Calculated properties

In the lab, unstrained TaS2 (Fmm2) shows a volume of 35.06 Å³/atom (diffraction).
Q: What does LDA give for 3R-tantalum(IV) sulfide (+0.5% (0001) biaxial strain)?
A: The mean atomic volume is 18.1 Å³ per atom.

Task: estimate the sX-LDA result for GeSe<sub>3</sub>Ti (space group R-3) (remark: doubtful: a missing or small moment may come from starting with too little spin, or none).
Answer: magnetic moment per atom 0.00 μB per atom

Task: estimate the MACE-MPA-0 (machine-learned potential) result for Ba<sub>2</sub>BiO<sub>2</sub>Te<sub>3</sub>Y (space group Cm).
Answer: lowest optical phonon frequency at Γ (imaginary shown as negative) 50.26 cm-1

Q: What does MACE-MPA-0 (machine-learned potential) give for TiAuIn2 (space group P4/mmm)?
A: The C<sub>44</sub> is 42.04 GPa, the Poisson's ratio from the Hill-averaged bulk and shear moduli is 0.320, the longitudinal acoustic velocity (polycrystalline average) is 3.691 km s⁻¹, the shear sound speed (polycrystalline) is 1.900 km s⁻¹ and the elastic-constant Debye temperature T<sub>D</sub> is 235.3 K.

Q: What does r²SCAN give for Y6HgIn5 (space group Cmmm)?
A: The ΔH<sub>f</sub> is -0.63 eV/atom.

Q: What does HSE06 give for Au<sub>5</sub>Ru<sub>4</sub> (space group I4/mmm)?
A: The mean atomic volume is 15.7 Å³ per atom.

In the lab, unstrained C3H6N8 (P-1) shows a volume of 8.57 Å³/atom (150 K, diffraction).
Q: What does PET-OMat-S+D3(BJ) (machine-learned potential) give for C<sub>3</sub>H<sub>6</sub>N<sub>8</sub> (space group P-1) (+1% (001) biaxial strain)?
A: The mean atomic volume is 8.9 Å³ per atom.

Task: estimate the LDA result for GeS<sub>8</sub>Si<sub>3</sub> (space group I-42m).
Answer: hole effective mass (harmonic mean over directions) 0.888 mₑ

Q: What does vdW-DF2 give for BCaMg<sub>2</sub>N<sub>3</sub> (space group I4/mmm)?
A: The mean atomic volume is 12.8 Å³ per atom.

Q: What does PBEsol give for Co3AgAl4 (space group Im-3m)?
A: The C<sub>44</sub> is 122.3 GPa, the max. atomic spin moment m<sub>s</sub> is 0.407 μB, the Poisson's ratio from the Hill-averaged bulk and shear moduli is 0.300, the longitudinal acoustic velocity (polycrystalline average) is 6.405 km s⁻¹, the shear sound speed (polycrystalline) is 3.421 km s⁻¹ and the elastic-constant Debye temperature T<sub>D</sub> is 491.3 K.

Task: estimate the r²SCAN result for Ag7AuCd2Sb (space group Cm).
Answer: DOS near E<sub>F</sub> (about ±0.4 eV) 0.257 states/eV per atom

When PtSi (Pnma) is measured, the volume is 14.95 Å³/atom (diffraction).
Q: What does MACE-MPA-0 (machine-learned potential) give for PtSi (space group Pmmn) (remark: doubtful: it relaxed to a cell whose proportions differ from the given one's by over 8%)?
A: The mean atomic volume is 15.3 Å³ per atom.

Task: estimate the r²SCAN result for NiRh<sub>2</sub> (space group C2/m).
Answer: mass density 11.33 g/cm^3, mean NN distance 2.610 Å, lattice constant a 8.336 Å, cell parameter along the b axis 3.716 Å, unit-cell edge length c 5.272 Å and cell angle beta (conventional cell) 108.3 degrees

Task: estimate the PBEsol result for HfZn3AlGa2 (space group C2/m) (C2/m order with 67% unlike pairs).
Answer: DOS near E<sub>F</sub> (about ±0.4 eV) 0.290 states/eV per atom

Task: estimate the rev-vdW-DF2 result for CrB-type YSi (space group Cmcm).
Answer: DOS near E<sub>F</sub> (about ±0.2 eV) 0.534 states/eV per atom and Fermi velocity averaged over the Fermi surface 4.364 10⁵ m/s

Q: What does PBEsol give for Zr2BAs (space group Cmcm)?
A: The mean atomic volume is 16.3 Å³ per atom.